First-principles data

With r2SCAN+rVV10, we obtain for trigonal Cs2HfF6 (No. 164) a V/N of 18.8 Å3/atom. When it is measured, the volume is 19.65 Å³/atom (diffraction).
Calculations on Ga4Se3S (Cm) with r2SCAN+rVV10 yield a V/N of 23.8 Å3/atom.
With DFT (r2SCAN), we obtain for tetragonal RbCuSn3 (No. 107) a V/N of 27.1 Å3/atom.
With r2SCAN+rVV10, we obtain for hexagonal MgRuB (No. 180) a V/N of 13.4 Å3/atom.
With r2SCAN+rVV10, we obtain for monoclinic Cu2ZrTe3 (No. 12) a V/N of 24.8 Å3/atom.
With DFT (r2SCAN), we obtain for tetragonal HfNbGe (No. 139) a V/N of 18.2 Å3/atom.
Calculations on cubic PaOsAl2 (No. 225) with DFT (r2SCAN) yield a V/N of 17.6 Å3/atom.
With DFT (r2SCAN), we obtain for Lu3HfN4 (Cmmm) a V/N of 12.7 Å3/atom.